| compound | space group | system | theory | remark | result | measured |
|---|---|---|---|---|---|---|
| Hf$_{2}$Ni$_{4}$ZnIn | - | (10-10) film, t ≈ 7 Å, outermost Ni atoms replaced with Pt | TM | - | workfunction 4.51 eV | - |
| RuCu$_{4}$Al$_{2}$ | I4mm | - | HISS | - | theoretical band gap 0.00 eV | - |
| Cs$_{2}$CaZn$_{2}$Se$_{2}$S$_{2}$ | C2/m | - | DFT-HSE06 | - | V/N 28.6 Å^3/atom | - |
| NiCu2Al3 | P4/mmm | - | DFT (LDA) | - | DOS within ~0.4 eV of E$_{F}$ 0.233 states/eV per atom | - |
| Ti$_{5}$Ta$_{2}$Nb | Fmm2 | Ta$_{Nb}^{0}$, 32 atoms/cell | MS-PBEl | - | DOS within ~0.4 eV of E$_{F}$ 1.312 states/eV per atom | - |
| FeRh$_{4}$AuGa$_{2}$ | P4/mmm | Rh$_{Ga}^{0}$ (next to 4 Fe and 8 Rh), 32 atoms/cell | r2SCAN-L | - | DOS within ~0.4 eV of E$_{F}$ 0.750 states/eV per atom; near-E$_{F}$ spin polarization 2.98 %; largest local spin magnetic moment μ$_{spin}$ 3.122 μB | - |
| CuC3NH4I | - | sheet | DFT-r2SCAN | - | ionization energy 4.54 eV | - |
| ZrSe3 | P21/m | - | r2SCAN+D3(BJ) | - | lattice parameter a 5.428 Å; lattice parameter b 3.759 Å; unit-cell parameter c 9.479 Å; conventional-cell β 97.46 ° | a = 5.415, b = 3.753 Å (monoclinic quasi-1D ZrSe3, 300 K, powder XRD, on the paper's own axes) |
| Ta5Ti2C7 | R-3m | Si substituting for C (site 1 of 4), 14.3% Si | DFT-PBEsol | - | DOS within ~0.4 eV of E$_{F}$ 0.362 states/eV per atom | - |
| Ga$_{5}$As$_{3}$Se$_{3}$ | Pmm2 | Te$_{As}$ (site 1 of 2), 1 in every 12 substituted | DFT (LDA) | doubtful | ΔE$_{sub}$ 1.10 eV | - |
| HfI3 | P-31m | neutral Hf vacancy, 24-atom cell | DFT (LDA) | - | theoretical width of the largest electronic gap close to E$_{F}$ 0.847 eV; theoretical electronic gap between occupied and empty levels 0.847 eV | - |
| Fe$_{11}$Co$_{2}$Pt$_{2}$Ni | Pmm2 | V$_{Co}^{0}$ (site 1 of 2), 32 atoms/cell | DFT-PBEsol | - | DOS within ~0.4 eV of E$_{F}$ 0.906 states/eV per atom; near-E$_{F}$ spin polarization -51.52 %; total magnetic moment per cell 67.88 μB; largest local spin magnetic moment μ$_{spin}$ 2.871 μB | - |